Computed values

At the Stillinger-Weber (force field) level, trigonal CdHg5S5Se [#156] shows a shear modulus (Hill average) of 25.52 GPa, a Young's modulus (Hill average) of 67.60 GPa, an elastic constant C11 of 100.3 GPa, an elastic constant C12 of 48.10 GPa, an elastic constant C13 of 43.86 GPa and an elastic constant C33 of 105.1 GPa.
According to HSE06, monoclinic La8P4Se2S [#12] (-2.4% strain along [010], no Poisson relaxation) has a density of states within about 0.4 eV of the Fermi level of 0.418 states/eV per atom, an energy relative to the unstrained cell of 8.974 meV/atom and a uniaxial stress, positive in tension of -4.359 GPa.
At the PET-MAD-S 1.6 (machine-learned potential) level, Ag5F4I [I4/m] (+1.5% biaxial strain in the (001) plane) shows a volume of 17.7 Å³/atom.
According to PBEsol, La4RhLi2In [R-3m] has a volume of 26.1 Å³/atom.
According to PBEsol, RuNiPtGa [F-43m] (on the lattice of RuNiPtAl) has a mean distance to the nearest neighbour of 2.587 Å and a mean distance from the Ga site to its 8 nearest neighbours of 2.587 Å.
At the TASK level, monoclinic CsK2TlCl4 [#10] (+1.5% equibiaxial strain in (010)) shows an electron effective mass of 1.80 m_e.
According to LDA, orthorhombic CrOs3Al2 [#65] has a magnetic moment of 0.00 μB/atom.
According to PBEsol, orthorhombic Sc3InAl2N6 [#38] (same cell size and shape as Sc3InGa2N6) has a calculated smallest direct gap of 0.727 eV.
According to SOGGA, tetragonal Ca2MgHgBi4 [#119] (remark: doubtful: the k-mesh, or the interpolation on it, may be too coarse) has a density of states within about 0.2 eV of the Fermi level of 0.205 states/eV per atom.
At the r²SCAN level, orthorhombic CuCoPtPd [#47] (remark: doubtful) shows a mean Fermi velocity of 4.597 10⁵ m/s.
At the LDA level, alpha-Si3N4 (under +1.8% shear between [0001] and [11-20]) shows a calculated smallest direct gap of 4.543 eV. In the lab, unstrained Si3N4 (P31c) shows an optical gap of 5.6 eV (powder, diffuse reflectance edge).
At the PBEsol+DMFT level, tetragonal Ni12AlAs3 [#123] shows a largest lasting moment of a d shell in the paramagnet of 0.109 μB, a largest instantaneous moment of a d shell of 1.008 μB and a mass enhancement of the quasiparticles of 1.487.